## ordered MgSe0.5Te0.5 (I-42d), (100)-plane biaxial strain: +1.5%
r²SCAN results
atomic volume: 30.0 Å3/atom

## WC-type HfS (P-6m2)
TM results
atomic volume: 16.8 Å3/atom

## BaCu (P63/mmc)
optB88-vdW results
atomic volume: 34.1 Å3/atom

## BeS (P-3m1)
optB86b-vdW results
atomic volume: 15.7 Å3/atom

## Pd4ZnGaP (P4/mmm)
r2SCAN+D3(BJ) results
atomic volume: 14.5 Å3/atom

## Cs2SnCl5Br (I4mm)
PBEsol results
atomic volume: 31.7 Å3/atom

## Ca2AgSn (Fm-3m)
r2SCAN-L results
atomic volume: 26.5 Å3/atom

## TiNbRu6 (P4/mmm)
r²SCAN results
atomic volume: 14.3 Å3/atom

## TiAl5Mo3Ni3 (Cmm2)
MACE-MPA-0 (machine-learned potential) results
atomic volume: 13.8 Å3/atom

## SrLaPt2Zn2 (P-3m1)
revTPSS results
atomic volume: 22.2 Å3/atom

## Lu2O3 (C2/m)
rev-vdW-DF2 results
atomic volume: 13.0 Å3/atom
experiment: Lu2O3 (I213): volume = 13.94 Å³/atom (diffraction)

## CdZnSeTe (P3m1)
LDA results
atomic volume: 27.8 Å3/atom